Computed values

r2SCAN gives Zr3Pt (Cmcm) a width of the photon-energy range with hyperbolic dispersion of 0.00 eV and an average interband ε₂ between 800 and 2500 nm of 50.
r2SCAN predicts that La5IrAg2 (Pbam) has a La-5d N(E_F) per eV per La atom of 1.20, a La-4f N(E_F) per eV per La atom of 0.13, an Ir-5d N(E_F) per eV per Ir atom of 0.17 and an Ag-4d N(E_F) per eV per Ag atom of 0.061.
r²SCAN+rVV10 gives Tl2SbF5 (Cmcm) an average volume per atom of 17.9 Å3/atom.
r2SCAN gives Hf₄MnBi₂ (I4/mcm) a calculated VBM–CBM gap of 0.00 eV.
r2SCAN gives CoTi4Se8 (C2/m) a mean net atomic charge of Co from Bader analysis of 0.67 e, a mean net atomic charge of Ti from Bader analysis of 1.67 e and a mean net atomic charge of Se from Bader analysis of -0.92 e.
r2SCAN predicts that Ba2Pt3Si5 (Ibam) has an intraband plasma frequency of 3.04 eV, an rms band velocity at the Fermi level of 4.69 ×10⁵ m/s, a ρλ of 27.3 ×10⁻¹⁶ Ω m², a lowest plasma frequency ω_p of 2.56 eV, a ħω_p (max) of 3.29 eV and a product of resistivity and electron mean free path along the most favourable axis of 23.1 ×10⁻¹⁶ Ω m².
r2SCAN predicts that Mg₂C₃ (C2/m) has a shear modulus of 68.8 GPa, a Young's modulus of 173 GPa, a Poisson's coefficient ν of 0.25, a ρ of 2.59 g/cm^3, a bulk modulus B of 113 GPa and a universal anisotropic index of 2.2. As measured, Mg2C3 (C2/m) has a density of 2.58 g/cm³ (β, monoclinic) and a bulk modulus of 103 GPa (powder, X-ray diffraction in a diamond anvil cell).
r²SCAN+U predicts that SrCo₃Pd₄O₁₂ (Im-3) has a highest spin moment in any atom-centred sphere of 2.11 Bohr magnetons.
r²SCAN+U+rVV10 gives K₃AgMn₂Br₈ (P-3m1) a nearest-neighbour Mn–Br distance of 2.43 Å, a nearest-neighbour Ag–Br distance of 2.80 Å and a nearest-neighbour K–Br distance of 3.10 Å.
r²SCAN+U predicts that Tutton salt Cs₂Mn(SeO₄)₂·6H₂O has a Pugh's ratio B/G of 2.92, a longitudinal sound velocity of 3.35 km s⁻¹, a shear-wave speed c_s of 1.62 km s⁻¹, an average acoustic velocity of 1.82 km s⁻¹, a characteristic Debye temperature Θ of 233 K and a minimum phonon thermal conductivity of 0.68 W/(m K).
r2SCAN predicts that Cs₂RbNp₃O₁₂ (R-3m) has an in-plane (ab) electron effective mass of 37 m0.
HSE06 predicts that SrLa₂SnC (P4/mmm) has a calculated VBM–CBM gap of 0.00 eV.
r2SCAN gives BaNi₂SnSb (P4/nmm) a mean net atomic charge of Ba from Bader analysis of 1.22 e, a mean net atomic charge of Ni from Bader analysis of -0.36 e, a mean net atomic charge of Sn from Bader analysis of -0.05 e and a mean net atomic charge of Sb from Bader analysis of -0.46 e.
r2SCAN predicts that LaNi12B6 (Cmc21) has a 2p orbital population per B atom (occupied states) of 2.7 and a mean energy of the filled boron 2p states measured from the Fermi level of -4.52 eV.
r2SCAN predicts that La5Ir2Ag2 (Cmce) has a nearest-neighbour La–Ir distance of 2.94 Å and a nearest-neighbour La–Ag distance of 3.24 Å.
r2SCAN predicts that BeP₂ (C2/c) has a DOS effective mass m_d* of the conduction band of 1.3 m0, an effective density of states in the conduction band at 300 K of 3.9e+19 cm^-3, a CB1–CB2 separation of 0.06 eV, a hole eff. mass of 0.38 m0, a hole density-of-states effective mass of 0.93 m0 and an effective density of states for holes at T = 300 K of 2.2e+19 cm^-3.
r²SCAN+U+rVV10 predicts that CsCuMnBr6 (P1) has an energy above the ground-state hull of 77 meV/atom and a ρ of 4.52 g/cm^3.
r2SCAN gives Zn₂In₃Ga₇ (P2/m) an ε_1 at 633 nm of -37 and an imaginary permittivity ε″ at 633 nm of 27.
r2SCAN predicts that SrSnSe₂F (P4/nmm) has an imaginary dielectric function ε_2 (interband only) at 0.5 eV of 0.03, an imaginary dielectric function ε_2 (interband only) at 0.75 eV of 0.45, an imaginary dielectric function ε_2 (interband only) at 1 eV of 0.79, an imaginary dielectric function ε_2 (interband only) at 1.25 eV of 1.8, an imaginary dielectric function ε_2 (interband only) at 1.5 eV of 3.3 and an imaginary dielectric function ε_2 (interband only) at 2 eV of 1.7.
r2SCAN gives Sr₂Ag₅Ga₄ (Fmmm) an imaginary dielectric function ε_2 (interband only) at 0.5 eV of 73, an imaginary dielectric function ε_2 (interband only) at 0.75 eV of 60, an imaginary dielectric function ε_2 (interband only) at 1 eV of 43, an imaginary dielectric function ε_2 (interband only) at 1.25 eV of 33, an imaginary dielectric function ε_2 (interband only) at 1.5 eV of 24 and an imaginary dielectric function ε_2 (interband only) at 2 eV of 14.
r2SCAN gives Pt2Ge (P4/nmm) a principal component of the electric field gradient at the germanium site of -9.53 ×10²¹ V/m², an electric field gradient asymmetry η at the germanium nucleus of 0.00, a Ge NQCC (absolute value) of 45.2 MHz and a frequency of the uppermost Ge NQR line of 7.53 MHz.
r2SCAN gives Hf₂Zr₄Ga₃C₃ (C2/c) a product of resistivity and electron mean free path along the least favourable axis of 71.5 ×10⁻¹⁶ Ω m².
r²SCAN+rVV10 shifted to the HSE06 gap gives CsSiHTeSe (Cm) a refractive index n for 589 nm light polarised at 31° to the c axis of 2.05, a principal refractive index at 589 nm (55° from a) of 2.44 and a refractive index n_b at 589 nm of 2.88.
r2SCAN gives BaNiGe (P213) an imaginary dielectric function ε_2 (interband only) at 0.5 eV of 25, an imaginary dielectric function ε_2 (interband only) at 0.75 eV of 29, an imaginary dielectric function ε_2 (interband only) at 1 eV of 29, an imaginary dielectric function ε_2 (interband only) at 1.25 eV of 22, an imaginary dielectric function ε_2 (interband only) at 1.5 eV of 15 and an imaginary dielectric function ε_2 (interband only) at 2 eV of 23.